Computed values

[GGA-PBEsol] Hf2SiGeO8 (space group No. 71): mean atomic volume = 10.5 Å³ per atom
[GGA-PBEsol] Ti2NbN3 (space group P-3m1): mean atomic volume = 9.7 Å³ per atom
[SevenNet-l3i5 (machine-learned potential)] Bi4P4Te3S3 (space group P2/m) (remark: doubtful: it relaxed to a cell whose proportions differ from the given one's by over 8%): mean atomic volume = 28.0 Å³ per atom
[PBEsol+U] rocksalt vanadium monoxide (space group No. 225): mean atomic volume = 8.9 Å³ per atom [experiment: volume 8.74 Å³/atom (diffraction)]
[WC] rock-salt BaO (space group Fm-3m): mean atomic volume = 20.9 Å³ per atom
[GGA-PBE] FeTeS (space group No. 31): mean atomic volume = 17.4 Å³ per atom
[r2SCAN+rVV10] ordered InSe0.5S0.5 (space group No. 8): mean atomic volume = 27.8 Å³ per atom
[PBE+D4] zincblende gallium(III) phosphide (space group No. 216): mean atomic volume = 20.2 Å³ per atom [experiment: volume 20.24 Å³/atom (diffraction)]
[MACE-MPA-0 (machine-learned potential)] Ge3Si (space group P3m1): mean atomic volume = 22.7 Å³ per atom
[GGA-PBEsol] monoclinic KO3Cl (space group No. 11): mean atomic volume = 17.2 Å³ per atom [experiment: volume 17.05 Å³/atom (diffraction)]
[r²SCAN] Ga3As2PO12 (space group No. 5): mean atomic volume = 13.5 Å³ per atom
[MACE-MPA-0 (machine-learned potential)] In2AlGaAsSb3 (space group Amm2): mean atomic volume = 31.4 Å³ per atom
[GGA-PBE] LiMnAsO4 (space group I-4): mean atomic volume = 14.1 Å³ per atom
[PET-OMat-S (machine-learned potential)] ordered AlAs0.75P0.25 (space group No. 215): mean atomic volume = 22.8 Å³ per atom
[RPBE] In2AlGaO6 (indium aluminum gallium oxide) (space group No. 146): mean atomic volume = 11.7 Å³ per atom
[MACE-MPA-0 (machine-learned potential)] ordered Mg0.5Zn0.5O (space group No. 6): mean atomic volume = 9.9 Å³ per atom